First-principles data

Q: What does r²SCAN+rVV10 give for KWN2 (I-42d)?
A: The shear elastic modulus is 15 GPa and the modulus of elasticity is 42 GPa.

Q: What does DFT (r2SCAN) give for Sr2In3Al (P3m1)?
A: The shear elastic modulus is 33 GPa and the modulus of elasticity is 79 GPa.

Task: estimate the DFT (r2SCAN) result for Ca2SiB2O7 (P-42_1m).
Answer: shear elastic modulus 94 GPa and modulus of elasticity 235 GPa

Q: What does DFT (r2SCAN) give for CaFe2O4-type BaHo2O4?
A: The shear elastic modulus is 67 GPa and the modulus of elasticity is 171 GPa.

Q: What does r²SCAN+U give for Ba3Fe10SnO20 (C2/m)?
A: The shear elastic modulus is 40 GPa and the modulus of elasticity is 107 GPa.

Q: What does r²SCAN+rVV10 give for Tb2Te3 (Fddd)?
A: The shear elastic modulus is 24 GPa and the modulus of elasticity is 58 GPa.

Task: estimate the r²SCAN+rVV10 result for cubic BaZrO3 (Pm-3m).
Answer: shear elastic modulus 103 GPa and modulus of elasticity 256 GPa
As measured, BaZrO3 (Pm-3m) has a shear modulus of 103 GPa (cubic perovskite) and a Young's modulus of 243 GPa.

Task: estimate the DFT (r2SCAN) result for Ta2NbC2 (C2/c).
Answer: shear elastic modulus 142 GPa and modulus of elasticity 359 GPa

Q: What does DFT (r2SCAN) give for Ta2NbC3 (P-3m1)?
A: The shear elastic modulus is 226 GPa and the modulus of elasticity is 552 GPa.

Q: What does r²SCAN+rVV10 give for WTe4Cl6 (C2/c)?
A: The shear elastic modulus is 5 GPa and the modulus of elasticity is 14 GPa.

Task: estimate the DFT (r2SCAN) result for Sc3PbS (Cmcm).
Answer: shear elastic modulus 39 GPa and modulus of elasticity 100 GPa

Q: What does DFT (r2SCAN) give for CuSc8Al7F48 (P-1)?
A: The shear elastic modulus is 39 GPa and the modulus of elasticity is 77 GPa.